Calculated properties

DFT-PBE predicts that a neutral C-site vacancy (site 4 of 6) in C3Si2Sn [P3m1, trigonal] (simulation box of 36 atoms) has an avg. 1NN radial relaxation around the defect (+ outward, − inward) of 0.001 Å and a maximum atomic displacement in the host lattice of 0.247 Å.
DFT (LDA) gives Al2GaIn2Sb5 [Cm, monoclinic] an arithmetic mean of the Voigt and Reuss shear moduli of 28.41 GPa, an isotropic Young's modulus in the Voigt–Reuss–Hill (VRH) scheme of 72.11 GPa, a Poisson's ratio νH in the Hill approximation of 0.269 and a hardness (Vickers, empirical estimate) of 4.290 GPa.
DFT-PBEsol gives the (10-10) surface of copper hydride (CuH) [P6_3mc, hexagonal] (film 7.3 angstroms in thickness) a slab thickness d between the centres of the outermost atoms of 6.117 Å and a shortest interatomic distance d_min of 1.644 Å.
rev-vdW-DF2 predicts that beta-silicon nitride [P6_3/m, hexagonal] has a calculated direct gap Eg,dir of 4.507 eV. In the lab, Si3N4 (cubic spinel, Fd-3m) shows a band gap of 4.8 eV (powder, soft X-ray absorption and emission spectroscopy).
mBJ gives Rb2KB2Ta3O12 [Amm2] (remark: doubtful) a hole eff. mass (directional harmonic avg.) of 3.572 m₀.
DFT-PBE predicts that AsGa4N2P [Pmm2, orthorhombic] has a volume of 17 Å³ per atom.
SCAN predicts that the (010) surface of As2B3Sb [Imm2, orthorhombic] (film 15.7 angstroms in thickness) (remark: doubtful: it includes the strain energy of another functional's geometry) has a surface energy per unit area of 1.7 J/m².
PW91 gives a (001) film of Co (about 12 Å thick, with Fe for the outermost Co) an E_vac − EF of 4.7 eV.
SevenNet-0 (machine-learned potential) gives the (110) surface of Al2RhRu [P4/mmm, tetragonal] (film 8.5 angstroms in thickness) a surface energy per unit area of 2.1 J/m².
AM05 predicts that the (010) surface of C2Hf3N [Immm, orthorhombic] (film 6.8 angstroms in thickness) has a calculated VBM–CBM gap of 0.0 eV.
DFT-PBE predicts that a (110) surface slab of AlNi (approximately 10 Å thick, with W on the outermost Al sites) has a calculated VBM–CBM gap of 0.0 eV.
DFT-PBE predicts that Sb substituting for Pb in Pb2ZrTiO6 [Pmm2] (1 in 8) (remark: doubtful: it includes the strain energy of another functional's geometry) has a substitutional energy of 2.0 eV.
MACE-MPA-0+D3(BJ) (machine-learned potential) predicts that a neutral In-site vacancy (site 2 of 2) in AlGaIn6N8 [P3m1, trigonal] (32-site supercell, all Δμ = 0 relative to the elemental phases) has a defect formation enthalpy ΔHf of 5.6 eV.
DFT-PBE predicts that CoMo2S4 [C2/m, monoclinic] has a shortest interatomic distance d_min of 2.309 Å.
PBE+D3(BJ) predicts that HfSTe [P-3m1, trigonal] has a calculated VBM–CBM gap of 0.0 eV.
DFT-PBE predicts that NbO8TaY2 [C2, monoclinic] has a static dielectric constant of 21.